Computed values

compound & symmetry & system & method & remark & atomic volume [A^3/atom] & expt. \\
\hline
tetragonal TiNi (titanium nickelide) & No. 129 & biaxial ε∥ = +1%, (001) plane & PET-OMAD-S (machine-learned potential) & - & 13.2 & unstrained TiNi (P21/m): volume = 13.69 Å³/atom (diffraction) \\
2H-plumbous iodide & - & biaxial ε∥ = -1.5%, (0001) plane & rev-vdW-DF2 & - & 41.7 & unstrained PbI2 (P-3m1): volume = 41.79 Å³/atom (diffraction) \\
hexagonal BSb (boron antimonide) & No. 194 & - & DFT-LDA & - & 22.3 & - \\
Y9Sc2InN12 & C2/m & +1% uniaxial strain along [001] & PET-OMat-S (machine-learned potential) & - & 14.1 & - \\
CdZrNi2In & Cmmm & -0.5% uniaxial strain along [001] & MACE-MPA-0 (machine-learned potential) & doubtful: it relaxed to a cell whose proportions differ from the given one's by over 8% & 17.5 & - \\
orthorhombic CSi5Sn2 & No. 35 & uniaxial strain ∥ [010]: -1.5% & PET-OMat-S (machine-learned potential) & - & 20.6 & - \\
orthorhombic HfNb3O8 & No. 65 & - & DFT (PBEsol) & - & 11.9 & - \\
Ga2PSb & P3m1 & -1% biaxial strain in the (0001) plane & BLYP & - & 26.9 & - \\
hexagonal P3Sb2Tl & No. 187 & - & MACE-MPA-0 (machine-learned potential) & - & 29.0 & - \\
monoclinic Cl4MoSn & No. 10 & - & rev-vdW-DF2 & - & 23.7 & - \\
orthorhombic TiGe2 (titanium digermanide) & No. 71 & - & RPBE & - & 16.8 & TiGe2 (Fddd): volume = 15.97 Å³/atom (diffraction) \\
CdPbO2 & P4mm & at 6 GPa & rev-vdW-DF2 & - & 15.5 & - \\
hcp Au & P63/mmc & - & DFT (PBEsol) & doubtful & 17.0 & volume = 17.77 Å³/atom (diffraction) \\
cubic indium monoarsenide & No. 216 & - & PET-MAD-S 1.6+D3(BJ) (machine-learned potential) & - & 28.0 & volume = 27.79 Å³/atom (diffraction) \\
trigonal Ga2In2SSe3 & No. 156 & - & DFT-LDA & - & 24.9 & - \\
rhombohedral BInNSb & No. 160 & uniaxial strain ∥ [11-20]: -0.75% & SevenNet-l3i5 (machine-learned potential) & - & 18.4 & - \\
cubic CoNbPb & No. 216 & biaxial ε∥ = +1.5%, (110) plane & PET-OMAD-S (machine-learned potential) & - & 18.1 & - \\
diaspore (HAlO2) & Pnma & - & DFT (PBEsol) & - & 7.3 & volume = 7.38 Å³/atom (diffraction) \\
La4Ni3O8 & I4/mmm & - & CHGNet 0.3.0 (machine-learned potential) & - & 13.8 & volume = 13.72 Å³/atom (diffraction) \\
cubic PbTiO3 (lead(II) titanate) & No. 221 & - & DFT-LDA & - & 11.7 & PbTiO3 (P4mm): volume = 12.67 Å³/atom (158 K, diffraction) \\
monoclinic In2N4ScY & No. 8 & - & PET-MAD-S 1.6 (machine-learned potential) & - & 12.8 & - \\
orthorhombic AlGaP2 & No. 26 & - & DFT (PBEsol) & - & 20.3 & - \\
BaCuP & P63/mmc & +0.5% uniaxial strain along [0001] & DFT-LDA & - & 22.1 & - \\
tetragonal CdLiO4P & No. 82 & biaxial ε∥ = -0.8%, (110) plane & DFT (PBE) & - & 13.7 & unstrained CdLiO4P (Pna21): volume = 11.54 Å³/atom (diffraction) \\